Computed values

Compound  Symmetry  System  measured  Functional  Remark  Highest Γ-point phonon frequency [1/cm]
Ca3S4Sb2Te2  R-3m, #166  (0001) plane strained biaxially by +1.5%  -  MACE-MPA-0+D3(BJ) (machine-learned potential)  without LO-TO splitting  292
ordered K0.5Rb1.5PdH2  Amm2, #38  ε_[010] = -1.6%, uniaxial  -  DFT-PBEsol  without LO-TO splitting  1698
CePd2Sb2Zr  P-3m1, #164  -  -  MACE-MPA-0 (machine-learned potential)  not the ground state; without LO-TO splitting  186
Co3Ge  Pm-3m, #221  -  -  DFT-PBEsol  without LO-TO splitting  282
Ti2Cr  Cmcm  at 4 GPa  -  PET-OMAD-S (machine-learned potential)  without LO-TO splitting  274
antifluorite GeMg2  -  -  -  DFT-r2SCAN  without LO-TO splitting  262
ordered In0.5Al0.25Ga0.25P0.75As0.25  Cm, #8  under biaxial strain of +1% in the (010) plane, other dimensions fixed  -  DFT-PBEsol  without LO-TO splitting  388
ordered Sr0.5Ba0.5Br  R-3m, #166  -  -  DFT-PBEsol  without LO-TO splitting  128
TaWMo2N4  Amm2  -  -  DFT-PBEsol  without LO-TO splitting  626
MgCd3Pb2O8  R-3m  -  -  PET-OMat-S+D3(BJ) (machine-learned potential)  without LO-TO splitting  559
rock-salt CCr  -  -  -  SOGGA  without LO-TO splitting  500
CdMgS7Zn5  R3m, #160  -  -  MACE-MPA-0 (machine-learned potential)  without LO-TO splitting  367
ordered AlP0.5As0.5  Pmc2_1, #26  at p = 6 GPa  -  DFT-r2SCAN  without LO-TO splitting  467
As2Ga2In5Sb5  R3m, #160  at p = 3 GPa  -  DFT-PBEsol  without LO-TO splitting  225
PtPdSi4  P4/mmm  at 10 GPa  -  DFT-HSE06  without LO-TO splitting  456
2H-NbS2  P63/mmc  +1.2% biaxial strain in the (0001) plane  unstrained NbS2 (3-layer polytype, R3m): highest zone-centre phonon 450 cm⁻¹ (Raman spectroscopy)  GFN1-xTB (tight binding)  doubtful: it relaxed to a cell whose proportions differ from the given one's by over 8%; without LO-TO splitting  339
AgAl2LiSe4  I-42m, #121  shear strain of +5.4% between the [110] and [001] directions  -  DFT-PBEsol  without LO-TO splitting  406
Ba2Zn3  R-3m  -  -  MACE-MPA-0 (machine-learned potential)  without LO-TO splitting  113
2-MnP4  P-1  +2% biaxial strain in the (010) plane  -  DFT-HSE06  without LO-TO splitting  522
SnTe4Zr  P2/m, #10  -  -  rev-vdW-DF2  without LO-TO splitting  189
Gd2O7Si2  C2/m, #12  (100) plane strained biaxially by +0.75%  -  MACE-MPA-0 (machine-learned potential)  without LO-TO splitting  1021
ClH3Sn  Cmc2_1, #36  at p = 4 GPa  -  HSE06+D3  without LO-TO splitting  2080
HfPt4W  Pmmm, #47  -  -  DFT-r2SCAN  without LO-TO splitting  180
ordered GaP0.2As0.8  I-4m2, #119  (001) plane strained biaxially by +0.8%  -  PET-MAD-S 1.6 (machine-learned potential)  without LO-TO splitting  345
Nb5Ti  C2/m, #12  -  -  DFT-r2SCAN  without LO-TO splitting  197
AlBGa2P4  Amm2, #38  ε_[010] = -3%, uniaxial  -  r²SCAN+D4  without LO-TO splitting  646
ScBiSe  I4/mmm  -  -  DFT-r2SCAN  without LO-TO splitting  218
ordered Cd0.25Zn0.75S0.75Te0.25  Cm, #8  ε_[100] = -1.5%, uniaxial  -  DFT-HSE06  without LO-TO splitting  304
OSeZn2  P3m1, #156  at p = 1 GPa  -  MACE-MPA-0 (machine-learned potential)  without LO-TO splitting  436
MoSi6TaZr  P2, #3  -  -  DFT-PBEsol  without LO-TO splitting  412
CuFSSr  P4/nmm, #129  -  -  DFT-PBEsol  without LO-TO splitting  326
KNaTe  F-43m, #216  -  -  SevenNet-0 (machine-learned potential)  without LO-TO splitting  111